compound & space group & system & functional & remark & calculated band gap [eV] & measured \\
\hline
triclinic C10H18Br2N4S2Sn & P-1 & at 2 GPa & DD-PBE0 & - & 5.46 & - \\
cubic TaBiBa2O6 & - & at 10 GPa & HSE06 & - & 3.47 & TaBiBa2O6 (R-3): band gap = 3.2 eV (film, 40 nm, optical absorption) \\
tetragonal Cr4ScC4 & I4/m & +0.5% uniaxial strain along [110] & r²SCAN & - & 0.00 & - \\
Ti5Mg3 & Cmmm & - & rMS-RPBEl & - & 0.00 & - \\
orthorhombic HoSCl & Pmmn & +1.5% uniaxial strain along [001] & rev-vdW-DF2 & doubtful: the cells may be in different spin or electronic states, so their differences needn't come from the stated change & 0.35 & - \\
orthorhombic C2Cl4N3P & Cmcm & - & DD-r²SCANH & - & 6.92 & - \\
monoclinic PbS3 & P21/m & at 1.5 GPa & LDA & - & 0.00 & - \\
orthorhombic HgSrGeSe4 & Ama2 & at 3 GPa & HSE06 & - & 1.89 & HgSrGeSe4 (Ama2) at ambient pressure: band gap = 2.42 eV (powder) \\
monoclinic NaSeO2F & P21/m & - & HSE06 & - & 5.06 & - \\
orthorhombic In2Ir & Fddd & +3% biaxial strain in the (001) plane, other dimensions held & PBEsol & - & 0.00 & - \\
Mo4Cu3 & Fmmm & - & HSE06 & - & 0.00 & - \\
ω-titanium & - & +0.5% uniaxial strain along [0001] & optB88-vdW & - & 0.00 & unstrained Ti (P63/mmc): band gap = 0 eV (a metal, no gap) \\